With PBEsol, we obtain for Pt2Zn2Ga [P-3m1] a resistivity times mean free path, ρλ (in the basal plane) of 8.391 10⁻¹⁶ Ω m², a resistivity times mean free path, ρλ (along c) of 11.50 10⁻¹⁶ Ω m², a Poisson's ratio (Hill average) of 0.386, a longitudinal speed of sound in a polycrystal of 4.058 km/s, a transverse speed of sound in a polycrystal of 1.748 km/s and an elastic Debye temperature of 233.5 K.

With vdW-DF-cx, we obtain for rhombohedral Sc2In2AlN5 (scandium indium aluminum nitride) [R3m] a volume of 11.4 Å³/atom.

Calculations on AuCoS2 [P63/mmc] with r2SCAN yield a volume of 16.8 Å³/atom.

Calculations on white tin (Sn) (+1% uniaxial deformation along [001]) with SCAN yield a volume of 27.6 Å³/atom. In the lab, unstrained Sn (I41/amd) shows a volume of 27.06 Å³/atom (298 K, diffraction).

With HSE06, we obtain for monoclinic Ba2TcH7 (barium technetium hydride) [Cm] (+6.75% shear, axes [001] and [010]) a computed smallest direct gap of 2.864 eV, an energy relative to the unstrained cell of 1.835 meV/atom and a shear stress of 0.603 GPa.

With r2SCAN, we obtain for In3AlP2Sb2 [Pmm2] (on the lattice of In3AlAs2Sb2) a mean distance to the nearest neighbour of 2.660 Å and a mean distance from the P site to its 4 nearest neighbours of 2.609 Å.

Calculations on orthorhombic Be1 Mg2 S1 Te2 [Imm2] with PBEsol (remark: doubtful) yield a hole mass (harmonic mean over directions) of 0.384 m_e.

Calculations on tetragonal CdZnTe2 (cadmium zinc telluride) [I-42d] with PBEsol+D3(BJ) yield an energy of formation of -0.30 eV/atom.

Calculations on BaZnBO3F [P-6] with AFQMC yield a cohesive energy of 5.470 eV/atom.

With r²SCANh, we obtain for tetragonal Li3AgBr2 (lithium silver bromide) [I4/mmm] a computed band gap of 0.80 eV.

Calculations on C38-type MnAlGe ((110) plane strained biaxially by -1%) with r²SCAN+rVV10 yield a volume of 14.5 Å³/atom. Experiment gives unstrained MnAlGe (P4/nmm) a volume of 15.15 Å³/atom (diffraction).

Calculations on trigonal MgSn2Te3 (magnesium tin telluride) [P-3m1] with PBEsol yield a volume of 29.4 Å³/atom.

With LAK, we obtain for rhombohedral C2 Hf1 Si1 [R3m] an energy of formation of -0.11 eV/atom.

With PBEsol, we obtain for trigonal SrGaAs (strontium gallium arsenide) [P3m1] (remark: doubtful: the gap is so narrow that the bands may be inverted) a hole mass (harmonic mean over directions) of 0.266 m_e.

With PBEsol, we obtain for tetragonal BeHg3S4 (beryllium mercury sulfide) [I-42m] a lowest optical phonon at the zone centre (negative if imaginary) of 29.75 cm⁻¹, a mean lattice thermal conductivity at 300 K of 1.137 W/(m K), a lattice thermal conductivity across the c axis at 300 K of 1.208 W/(m K) and a mean lattice thermal conductivity at 300 K with a single isotope of each element of 1.139 W/(m K).

Calculations on tetragonal Mo-Zr-Cr-Ru compound MoZrCrRu [P4mm] with MACE-MPA-0 (machine-learned potential) yield a volume of 15.6 Å³/atom.

With MACE-MPA-0 (machine-learned potential), we obtain for monoclinic Br2 Cd1 Cl1 K1 [P2_1/m] (remark: doubtful: it relaxed to a cell whose proportions differ from the given one's by over 8%) a volume of 34.0 Å³/atom.

Calculations on orthorhombic Cu-Ga compound Cu5Ga [Cmmm] ((001) plane strained biaxially by +2%) with r²SCAN+D3(BJ)-ATM yield a density of states within about 0.2 eV of the Fermi level of 0.315 states/eV per atom and a mean in-plane stress, positive in tension of 2.316 GPa.

Calculations on AlVO4 [C2/m] with SevenNet-l3i5 (machine-learned potential) yield a bulk modulus of 141 GPa.

Calculations on triclinic Br4 Cl2 Li2 Re1 [P-1] with BEEF-vdW (remark: not the ground state; doubtful) yield a mean electron mass of 2.34 m_e.

Calculations on orthorhombic Cu2 Si1 Te3 [Imm2] with PBEsol yield a volume of 25.4 Å³/atom.

With PBEsol, we obtain for rhombohedral Sc4In3N7 (scandium indium nitride) [R3m] (-4.5% uniaxial deformation along [0001]) a volume of 11.4 Å³/atom.

Calculations on NaLaLiInCl6 [R3] with r²SCAN0+SOC (remark: doubtful: the cell and its end members may not have kept one structure) yield an energy of mixing from NaLaIn2Cl6 and NaLaLi2Cl6 in the R3 structure of 33.29 meV/atom.

With LDA, we obtain for rhombohedral As3 Ga1 In3 Sb1 [R3m] an energy of formation of -0.19 eV/atom.

Calculations on Sc2PtAg [P4/mmm] (on the lattice of Sc2NiAg) with SOGGA yield a density of states within about 0.2 eV of the Fermi level of 0.743 states/eV per atom and a mean Fermi velocity of 4.792 10⁵ m/s.

With rev-vdW-DF2, we obtain for α-MoTe2 ((0001) plane strained biaxially by -3%) a lowest optical phonon at the zone centre (negative if imaginary) of 26.04 cm⁻¹, a mean lattice thermal conductivity at 300 K of 16.75 W/(m K), a lattice thermal conductivity across the c axis at 300 K of 23.77 W/(m K), a lattice thermal conductivity along the c axis at 300 K of 2.709 W/(m K) and a mean lattice thermal conductivity at 300 K with a single isotope of each element of 17.74 W/(m K). Experiment gives unstrained MoTe2 (P63/mmc) a thermal conductivity of 19 W/(m K) (single crystal, in the basal plane, 300 K, beam-offset TDTR) and a thermal conductivity of 2.5 W/(m K) (single crystal, along c, 300 K, TDTR).

With PBEsol, we obtain for SrAg2GeSi [I4mm] (remark: without LO-TO splitting) a top optical phonon of 328 cm-1.

With MACE-MPA-0 (machine-learned potential), we obtain for tetragonal Ag-Zn-Sn compound Ag2ZnSn [I-4m2] a volume of 19.2 Å³/atom.

With HSE06+D3(BJ), we obtain for orthorhombic SnTe (tin telluride) [Cmcm] a density of states within about 0.2 eV of the Fermi level of 0.095 states/eV per atom.

With HSE06, we obtain for tetragonal Ti-Zn-Ga compound Ti2ZnGa [P4/mmm] a density of states within about 0.2 eV of the Fermi level of 0.613 states/eV per atom, a mean Fermi velocity of 3.475 10⁵ m/s, a shear modulus (Hill average) of 52.21 GPa, a Young's modulus (Hill average) of 137.1 GPa, an elastic constant C11 of 193.7 GPa and an elastic constant C12 of 69.90 GPa.

Calculations on tetragonal perovskite KNbO3 (-3% uniaxial deformation along [001]) with LDA (remark: doubtful) yield an energy relative to the unstrained cell of 9.924 meV/atom and a uniaxial stress, positive in tension of -10.09 GPa.

With MACE-MPA-0+D3(BJ) (machine-learned potential), we obtain for orthorhombic KNaAu2S2 (potassium sodium gold sulfide) [Amm2] a shear modulus (Hill average) of 7.67 GPa, a Young's modulus (Hill average) of 20.58 GPa, a Poisson's ratio (Hill average) of 0.341, a longitudinal speed of sound in a polycrystal of 2.334 km/s, a transverse speed of sound in a polycrystal of 1.147 km/s and an elastic Debye temperature of 131.7 K.